First-principles data

Task: estimate the PBEsol+SOC result for the (100) surface plane of tetragonal Fe7Ir (I4/mmm) (4.0 Å film).
Answer: magnetic moment 2.51 Bohr magnetons per atom

Q: What does HSE06 hybrid DFT give for a (001) film of Ca4PtAu (about 11 Å thick (on the ordered crystal's own axes), with Eu for the outermost Ca)?
A: The magnetic moment is 0.62 Bohr magnetons per atom.

Q: What does HSE12 give for the (110) surface of WMo2Co2 (I4mm) (8.8 Å film)?
A: The magnetic moment is 0.53 Bohr magnetons per atom.

Q: What does r2SCAN meta-GGA give for the (110) surface plane of monoclinic LaCu2F6 (C2/m) (7.4 Å film)?
A: The magnetic moment is 0.11 Bohr magnetons per atom.

Q: What does r2SCAN meta-GGA give for the (0001) surface plane of trigonal MnPt2Ni9 (P-3m1) (6.2 Å film)?
A: The magnetic moment is 1.04 Bohr magnetons per atom.

Q: What does v2-sregTM give for the (11-20) surface plane of trigonal Fe2Co (P-3m1) (7.9 Å film)?
A: The magnetic moment is 2.40 Bohr magnetons per atom.

Task: estimate the HISS result for the (10-10) surface plane of trigonal Mn2Fe3Al4 (P-3m1) (3.5 Å film).
Answer: magnetic moment 1.88 Bohr magnetons per atom

Q: What does DFT (PBEsol) give for LaCr2Ge2C (P4/mmm) (remark: doubtful)?
A: The magnetic moment is 0.17 Bohr magnetons per atom.

Task: estimate the r2SCAN meta-GGA result for rhombohedral TiCo2Al2 (R3m).
Answer: magnetic moment 0.38 Bohr magnetons per atom

Q: What does r2SCAN+rVV10 give for rhombohedral Rh4Co (R-3m)?
A: The magnetic moment is 0.53 Bohr magnetons per atom.

Q: What does DFT-LDA give for a (11-20) film of Mn2FeCo (about 7 Å thick) (remark: doubtful)?
A: The magnetic moment is 0.93 Bohr magnetons per atom.

Q: What does HSE06 hybrid DFT give for the (001) surface plane of tetragonal CoPt (P4/nmm) (14.4 Å film) (remark: doubtful: the cells may be in different spin or electronic states, so their differences needn't come from the stated change)?
A: The magnetic moment is 1.21 Bohr magnetons per atom.

Task: estimate the DFT-LDA result for the (110) surface of rutile VO2 (P42/mnm) (12.8 Å film).
Answer: magnetic moment 0.33 Bohr magnetons per atom

Task: estimate the HSE06 hybrid DFT result for Li3PrSb2 (P-3m1).
Answer: magnetic moment 0.35 Bohr magnetons per atom

Q: What does DFT-LDA give for L12 CrPt3?
A: The magnetic moment is 0.66 Bohr magnetons per atom.
Experimentally, it has a saturation moment per atom of 0.63 μB (spontaneous magnetization).

Task: estimate the mBEEF result for orthorhombic BaAg2VS4 (I222).
Answer: magnetic moment 0.13 Bohr magnetons per atom

Q: What does r2SCAN meta-GGA give for triclinic Fe6PdPt3Ni4 (P1)?
A: The magnetic moment is 1.60 Bohr magnetons per atom.

Task: estimate the HSEsol result for a (001) film of PtCu4 (about 7 Å thick, with Co for the outermost Cu).
Answer: magnetic moment 0.92 Bohr magnetons per atom

Task: estimate the HSE06 hybrid DFT result for the (100) surface plane of tetragonal Fe2Al (I4/mmm) (5.7 Å film).
Answer: magnetic moment 1.90 Bohr magnetons per atom

Q: What does HSEsol give for tetragonal ScCr2Ga4 (I4/mmm)?
A: The magnetic moment is 0.82 Bohr magnetons per atom.

Q: What does PBEsol+SOC give for the (110) surface plane of tetragonal MgNiN (P4/mmm) (6.6 Å film) (remark: doubtful)?
A: The magnetic moment is 0.04 Bohr magnetons per atom.

Task: estimate the HSE12s result for the (100) surface plane of tetragonal GdAu2Si2 (I4/mmm) (4.2 Å film).
Answer: magnetic moment 1.43 Bohr magnetons per atom

Q: What does r2SCAN meta-GGA give for the (111) surface plane of L12 Pu3Ga (5.1 Å film) (remark: not the ground state)?
A: The magnetic moment is 4.42 Bohr magnetons per atom.

Task: estimate the HSE06 hybrid DFT result for the (11-20) surface plane of rhombohedral potassium hexafluoroosmate(V) (R-3) (11.3 Å film).
Answer: magnetic moment 0.38 Bohr magnetons per atom